formula & symmetry & system & method & remark & result & experimental value \\
\hline
tetragonal CuZr2As4 & P-4m2 & - & PET-OMat-S (machine-learned potential) & - & min. optical phonon freq. at Γ (imag. as negative) 77.68 1/cm & - \\
tetragonal Pd3NiNb4Ta4 & I4mm & at 6 gigapascals & hybrid DFT (HSE06) & - & theoretical bandgap 0.00 eV & - \\
rhombohedral Cd3Mg2S3Se2 & R3m & - & DFT (PBEsol) & - & hole eff. mass (directional harmonic avg.) 0.343 m0; G_VRH 16.57 GPa; Young's modulus E in the Hill approximation 45.18 GPa; elastic constant C11 82.41 GPa; elastic constant C12 43.69 GPa & - \\
MoRh2Zn & Pmmm & - & DFT (PBEsol) & - & average volume per atom 13.8 Å3/atom & - \\
tetragonal Al4Fe5Si & P4/mmm & - & hybrid DFT (HSE06) & doubtful: the cell isn't fully relaxed & theoretical bandgap 0.00 eV & - \\
beta-cristobalite-type GeO2 & I-42d & - & r2SCAN0 & - & theoretical bandgap 6.96 eV & GeO2 (rutile, P42/mnm): band gap 4.68 eV (10 K, optical absorption) \\
tetragonal Cu3YP & I4mm & - & DFT (PBEsol) & - & basal-plane resistivity scaling figure of merit (ρ0λ) 14.54 10⁻¹⁶ Ω m²; ρλ product along [001] 9.756 10⁻¹⁶ Ω m²; Poisson's ratio from the Hill-averaged bulk and shear moduli 0.329; longitudinal sound speed in the polycrystalline material 5.317 km/s; transverse elastic wave velocity in the polycrystal 2.687 km/s; elastic-constant Debye temperature TD 364.9 K & - \\
tetragonal Mn4BC & I422 & - & SevenNet-l3i5 (machine-learned potential) & - & formation energy from the elements -0.22 eV/atom & - \\